DFT results

Task: estimate the r2SCANh result for scheelite-type BaMoO4 in I41/a.
Answer: theoretical band gap 5.44 eV
In the lab, it shows an optical gap of 4.43 eV (at an unstated temperature, by optical absorption, on a single crystal).

Task: estimate the hybrid DFT (HSE06) result for Be4As2O in R-3.
Answer: theoretical band gap 2.38 eV

Q: What does DFT (r2SCAN) give for AlY2SiO5N in C2?
A: The net magnetic moment is 0.00 μB per atom.

Task: estimate the DFT (r2SCAN) result for alpha-stannous oxide.
Answer: density 6.25 g/cm³, energy above competing phases 41 meV/atom and cohesive energy 4.41 eV/atom
When it is measured, the density is 6.45 g/cm³ (tP4) and the cohesive energy is 4.3 eV per atom (heat of atomization of crystalline solid).

Q: What does r2SCAN+rVV10 give for francium oxide in Pnma?
A: The density is 7.67 g/cm³ and the energy above competing phases is 53 meV/atom.

Task: estimate the DFT (r2SCAN) result for a (001)-oriented Ti5Li4O12 surface in C2/c.
Answer: surface energy 0.84 J/m²

Task: estimate the DFT (r2SCAN) result for the (131) surface of SrCa2O3 in C2/m.
Answer: surface energy 0.70 J/m²

Task: estimate the hybrid DFT (HSE06) result for MnMgO3 in R3c.
Answer: formation energy -2.10 eV per atom

Task: estimate the DFT (r2SCAN) result for Ga8Pd3Tb3 in Imm2 (remark: 4f moments left out).
Answer: net magnetic moment 0.00 μB per atom

Task: estimate the r2SCAN+rVV10 result for the point defect H_{i} in MgSb2 in Immm.
Answer: binding energy of one added H atom -0.67 eV, volume that one added H atom takes up 4.9 Å³ and change of the cell's net moment with one H atom added 0.00 μB

Q: What does r2SCAN+U give for a (100)-oriented Al2FeAc3O9 surface in C2/m?
A: The surface energy is 1.58 J/m².

Task: estimate the DFT (r2SCAN) result for gallium antimonate in P2_12_12.
Answer: volume 10.6 Å³ per atom